Crystal  Symmetry  Case  Theory  Remark  Result  experimental value
Fe₂CoSn₃  Cmmm, no. 65  -  SevenNet-0 (machine-learned potential)  -  wavenumber of the lowest-lying optical phonon at the Brillouin zone centre (negative if imaginary) 53.88 1/cm  -
SrPdAs  Cmcm, no. 63  -  r²SCAN  -  highest Γ-point phonon frequency of the simulation cell 221.7 1/cm  -
Li₂Ca₄PNSe₂  I4/mmm, no. 139  -  AM05  -  calculated band-gap energy 1.17 eV  -
Al₂CTe  I4̄2d, no. 122  -  MACE-MPA-0 (machine-learned potential)  -  elastic tensor component C44 63.80 GPa; Poisson's ratio (Voigt–Reuss–Hill average) 0.284; longitudinal wave speed cL in a polycrystal 5.705 km s⁻¹; speed of sound (shear waves, polycrystal) 3.133 km s⁻¹; ΘD (elastic) 391.4 K  -
Co3Sn2Ge2  Immm  -  PET-OMat-S (machine-learned potential)  -  volume per atom 15.8 Å^3/atom  -
HfNbMo  Imma, no. 74  -  r²SCAN  -  electron-phonon coupling strength λ 0.437; electron mean free path at room temperature 4.942 nm  -
NbGa  Cmcm, no. 63  -  PBEsol  -  mean density of states in a window of roughly ±0.2 eV centred on EF 0.265 states/eV per atom; average Fermi velocity 4.519 10⁵ m/s; Hill-averaged shear modulus GH 80.69 GPa; Young's modulus E in the Hill approximation 209.2 GPa; Poisson's ratio (Voigt–Reuss–Hill average) 0.296; longitudinal wave speed cL in a polycrystal 5.774 km s⁻¹  -
InLaTe₂  R3m, no. 160  -  LAK  doubtful: it includes the strain energy of another functional's geometry  E_form -1.20 eV per atom  -
SrCaLa2Cu  P4/mmm  -  r²SCAN+SOC  -  calculated band-gap energy 0.00 eV  -
NbRuIrCo  Pmmm, no. 47  -  HSEsol  without LO-TO splitting  highest optical phonon frequency at Γ 234 1/cm  -
Cd2Mg5O7  R3m  -  MACE-MPA-0+D3(BJ) (machine-learned potential)  -  E_form -2.31 eV per atom  -
Ca3PCl3  Cmmm  -  r²SCAN  -  volume per atom 26.2 Å^3/atom  Ca3PCl3 (Pm-3m): volume = 26.22 Å³/atom (diffraction)
InBiO₂  R3̄m, no. 166  -  HSE06  without LO-TO splitting  highest optical phonon frequency at Γ 544 1/cm  -
ScGaAl₂N₄  Pm, no. 6  -1.5% biaxial strain in the (100) plane  PET-OMat-S (machine-learned potential)  -  volume per atom 11.6 Å^3/atom  -
A15 V3Ga  Pm-3n  -  MACE-MPA-0 (machine-learned potential)  without LO-TO splitting  highest optical phonon frequency at Γ 127 1/cm  -
V2SnWS8  Pmm2  -  PBEsol+SOC  -  net spin moment 0.09 μB/atom  -
ZrSiC₂  P6₃mc, no. 186  -0.75% biaxial strain in the (0001) plane  vdW-DF2  -  volume per atom 14.0 Å^3/atom  -
Na₃Tl₂InO₆  C2/m, no. 12  -  r²SCAN  -  volume per atom 13.1 Å^3/atom  -
cubic perovskite CsHgF₃  -  -3.6% biaxial strain in the (111) plane  PBEsol+D3(BJ)  -  volume per atom 17.9 Å^3/atom  unstrained CsHgF3 (Pm-3m): volume = 19.09 Å³/atom (diffraction)
ZnGa₂SeSTe₂  P1, no. 1  -2% biaxial strain in the (100) plane  LDA  -  calculated direct band gap 1.272 eV  -
Hf2N2S  P-3m1  -  RPA@r²SCAN  -  E_form -1.88 eV per atom  -
K₂AgIrCl₆  P3̄m1, no. 164  -0.5% uniaxial strain along [1-100]  MACE-MPA-0 (machine-learned potential)  -  volume per atom 29.1 Å^3/atom  -
Li₂ZnSnSe₂Te₂  C2, no. 5  -  r²SCAN+rVV10  -  directional harmonic mean hole mass ⟨1/mh*⟩⁻¹ 0.482 m0  -
CuAgMnSiTe₄  I4̄, no. 82  -  PBEsol+SOC  -  mean density of states in a window of roughly ±0.2 eV centred on EF 0.068 states/eV per atom; largest single-site spin moment (m_max) 4.211 μB; highest atom-resolved orbital moment mL in absolute value 0.041 μB  -